{"compound": "Ba2SrWO6", "space_group": "C2/m", "method": "DFT (r2SCAN)", "V/N [Å³ per atom]": 15.9}
{"compound": "BaYAgTe3", "space_group": "Cmcm", "method": "DFT (PBEsol)", "V/N [Å³ per atom]": 30.9, "lab value": "volume 31.42 Å³/atom (diffraction)"}
{"compound": "hexagonal TiB2", "method": "DFT-LDA", "V/N [Å³ per atom]": 8.2, "lab value": "volume 8.59 Å³/atom (diffraction)"}
{"compound": "Ti5W", "space_group": "P6/mmm", "method": "MS0", "V/N [Å³ per atom]": 16.5}
{"compound": "Lu2NO", "space_group": "R-3m", "method": "DFT (PBEsol)", "V/N [Å³ per atom]": 12.7}
{"compound": "MgSn5O6", "space_group": "P4mm", "method": "PET-MAD-S 1.6+D3(BJ) (machine-learned potential)", "V/N [Å³ per atom]": 17.7}
{"compound": "BeHgZn3Te5", "space_group": "Imm2", "method": "PET-OMAD-S (machine-learned potential)", "V/N [Å³ per atom]": 28.0}
{"compound": "C2HgN2Se2", "space_group": "C2/m", "method": "r²SCAN+D3(BJ)", "V/N [Å³ per atom]": 21.4}